1. LuOs2Ge2 (space group I4/mmm): MACE-MPA-0 (machine-learned potential) C44 25.21 GPa, polycrystalline Poisson's ratio ν (Hill average) 0.380, polycrystalline longitudinal sound velocity 4.082 km s⁻¹, isotropic aggregate V_S 1.793 km s⁻¹, Debye temperature (elastic) 231.1 K
2. Ta6Al7 (space group R-3m), ε_[11-20] = -1%, uniaxial: optPBE-vdW cell volume per atom 16 Å3/atom
3. zirconium dodecaboride (ZrB12) (space group Fm-3m), biaxially strained by +1% in the (001) plane: r2SCAN meta-GGA electronic density of states near the Fermi level (within about 0.4 eV) 0.097 states/eV per atom, ΔE vs. the undeformed cell 2.566 meV/atom, avg. in-plane stress (+ = tension) 5.219 GPa
4. D03 Fe3Ge, ε_[111] = +0.5%, uniaxial: DFT (PBEsol) cell volume per atom 11 Å3/atom; vs lab value: unstrained Fe3Ge (P63/mmc): volume = 12.21 Å³/atom (diffraction)
5. TaAlSi (space group P3112): PET-OMat-S (machine-learned potential) E_form -0.4 eV/atom
6. Hf3Ti2In3 (space group Immm), +3.6% shear deformation between [001] and [100]: r2SCAN meta-GGA electronic density of states near the Fermi level (within about 0.2 eV) 0.738 states/eV per atom, ΔE vs. the undeformed cell 6.178 meV/atom, shear stress 2.703 GPa
7. VCoSi (space group Pnma), biaxially strained by +2% in the (010) plane: MACE-MPA-0 (machine-learned potential) cell volume per atom 12 Å3/atom; vs lab value: unstrained VCoSi (Pnma): volume = 12.23 Å³/atom (293 K, diffraction)
8. LaMn2 (space group Fd-3m): HISS (remark: not the ground state; doubtful) Hill-averaged shear modulus G_H 17.65 GPa, modulus of elasticity (Hill average) 46.35 GPa, C11 56.78 GPa, C12 33.60 GPa, C44 23.40 GPa, polycrystalline Poisson's ratio ν (Hill average) 0.313
9. Fe3PdPtNi7 (space group Pmmm): r2SCAN meta-GGA E_form -0.1 eV/atom
10. X2 phase yttrium oxyorthosilicate: r²SCANh calculated smallest direct gap 6.272 eV; vs lab value: optical gap = 6.69 eV (8 K)
11. In3GaPAs3 (space group Cm), biaxially strained by +1% in the (001) plane: BEEF-vdW cell volume per atom 28 Å3/atom
12. RuAl2 (space group I4/mmm), ε_[110] = -1%, uniaxial: WC cell volume per atom 14 Å3/atom
13. Ga2GeO5 (space group Pnnm), at 10 GPa: PET-OMAD-S (machine-learned potential) cell volume per atom 12 Å3/atom
14. VZr3Se5Te3 (space group P3m1): HSE03 maximum atom-resolved spin moment 1.921 Bohr magnetons
15. Ta4Os2NiPdSn4 (space group I-4), (001) biaxial strain, ε_∥ = +3%, ε_⊥ = 0: HSE06 hybrid DFT calculated smallest direct gap 1.294 eV, ΔE vs. the undeformed cell 40.70 meV/atom, avg. in-plane stress (+ = tension) 10.49 GPa
16. 4H-zinc monosulfide, initialized in the P63mc phase: PET-OMat-S (machine-learned potential) energy difference ΔE with respect to the P3m1 phase 0.83 meV/atom
17. CuScSnSe4 (space group Imma): PET-OMat-S (machine-learned potential) cell volume per atom 24 Å3/atom
18. NbOBrI2 (space group C2/m), under 1 GPa pressure: HSE06+D3 lattice parameter along the a axis 13.94 Å, unit-cell edge length b 3.819 Å, unit-cell parameter c 12.06 Å, calculated density 5.180 g/cm^3, mean nearest-neighbour distance 2.355 Å, shortest center-to-vertex distance in the Nb coordination polyhedron 1.914 Å
19. Pd2Zn3 (space group P-3m1), biaxially strained by +2% in the (0001) plane: r2SCAN meta-GGA electronic density of states near the Fermi level (within about 0.2 eV) 0.346 states/eV per atom, ΔE vs. the undeformed cell 7.097 meV/atom, avg. in-plane stress (+ = tension) 3.715 GPa
20. Ga4CO4 (space group Cmc21): SevenNet-l3i5 (machine-learned potential) lowest optical phonon frequency at Γ (imaginary shown as negative) 88.43 cm-1
21. In2PAs (space group P-3m1): r2SCAN meta-GGA cell volume per atom 22 Å3/atom
22. TiSi (space group Cmmm), +0.5% uniaxial strain along [001]: PBEsol+DMFT calculated energy band gap 0.0 eV; vs lab value: unstrained TiSi (Pnma): band gap = 0 eV (metallic, no gap)
23. CoGaAl (space group P42/mmc): HSE06 hybrid DFT electronic density of states near the Fermi level (within about 0.2 eV) 0.317 states/eV per atom
24. MnP-type palladium monogermanide, under 2.5 GPa pressure: vdW-DF calculated energy band gap 0.0 eV